Ca2OS (space group R-3m) by optB88-vdW => volume 18.1 Å³ per atom
BaMgZrSe4 (space group No. 125) by DFT-PBEsol => volume 31.0 Å³ per atom
NaLiS (space group F-43m) by RPA@r²SCAN => formation energy -1.41 eV per atom
ScBrI2 (space group No. 12) by HSE06+D3 (remark: without LO-TO splitting) => highest zone-center phonon frequency 265 cm⁻¹
greenockite (cadmium sulfide), -1.5% uniaxial strain along [1-100] by optB86b-vdW => calculated smallest direct gap 1.016 eV [experimental value: unstrained CdS (P63mc): band gap 2.4 eV (295 K)]
Mg5Au (space group P4/mmm) by DFT-PBEsol => resistivity at 300 K 6.8 μΩ cm
Ge2SiC (space group No. 115), +0.75% uniaxial strain along [110] by GFN1-xTB (tight binding) => volume 18.0 Å³ per atom
LaYSnSe (space group No. 160) by DFT-r2SCAN => volume 29.9 Å³ per atom
RbSnP (space group No. 156) by DFT-HSE06 => calculated band gap 1.18 eV
LaFe2Ge2 (space group No. 139), -0.8% uniaxial strain along [100] by MACE-MPA-0 (machine-learned potential) (remark: without LO-TO splitting) => highest zone-center phonon frequency 247 cm⁻¹
copper zinc silicon sulfide (Cu2ZnSiS4) (space group No. 31), +1.5% biaxial strain in the (001) plane, other dimensions held by DFT-PBEsol (remark: doubtful) => mean electronic relative permittivity 7.686, long-wavelength refractive index (mean over directions) 2.772
ZrCu2Zn (space group Fm-3m) by DFT-PBEsol => density of states within about 0.2 eV of the Fermi level 0.326 states/eV per atom, mean Fermi velocity 5.563 10⁵ m/s, shear modulus (Hill average) 46.25 GPa, Young's modulus (Hill average) 124.8 GPa, elastic constant C11 176.1 GPa, elastic constant C12 119.8 GPa
BaZn2Bi2 (space group No. 69) by DFT-r2SCAN => volume 28.3 Å³ per atom
ScNi4Cd (space group No. 216) by SevenNet-0 (machine-learned potential) => volume 13.6 Å³ per atom
FeIr5 (space group No. 65), -1.2% uniaxial strain along [100] by DFT-HSE06 => net magnetic moment 0.00 μB per atom
Na2CaCl4 (space group C2/m) by DFT-PBEsol => elastic Debye temperature 218.4 K
nitrogen (N) (space group No. 194), at 1 GPa by PBEsol+D3(BJ) => volume 17.4 Å³ per atom
Cu3N (space group Pm-3m), +1.6% biaxial strain in the (110) plane by MACE-MPA-0 (machine-learned potential) (remark: without LO-TO splitting) => highest zone-center phonon frequency 602 cm⁻¹ [experimental value: Cu3N (cubic anti-ReO3, Pm-3m): highest zone-centre phonon 629.1 cm⁻¹ (film, FTIR reflectivity and transmissivity)]
HfCoNiSi2 (space group No. 119) by GAM => elastic constant C13 174.4 GPa, elastic constant C33 355.2 GPa, elastic constant C44 157.6 GPa, largest spin moment on one atom 0.462 μB, Poisson's ratio (Hill average) 0.269, longitudinal speed of sound in a polycrystal 6.351 km/s
TiAg2 (space group No. 139) by OFR2 (remark: doubtful: it includes the strain energy of another functional's geometry) => energy relative to the P4/nmm structure 68.13 meV/atom
Ti2Sn (space group No. 194), -1.5% biaxial strain in the (0001) plane by HSE12 (remark: without LO-TO splitting) => highest zone-center phonon frequency 300 cm⁻¹
HfTaIn4 (space group No. 123), -2% biaxial strain in the (001) plane by rev-vdW-DF2 => density of states within about 0.2 eV of the Fermi level 0.425 states/eV per atom, energy relative to the unstrained cell 10.40 meV/atom, mean in-plane stress, positive in tension -3.965 GPa
CaMnF6 (space group No. 148), +1% biaxial strain in the (0001) plane by SevenNet-l3i5 (machine-learned potential) (remark: without LO-TO splitting) => highest zone-center phonon frequency 596 cm⁻¹
Ga2Al2As3Sb (space group C2), -3% biaxial strain in the (001) plane by GFN1-xTB (tight binding) (remark: without LO-TO splitting) => highest zone-center phonon frequency 370 cm⁻¹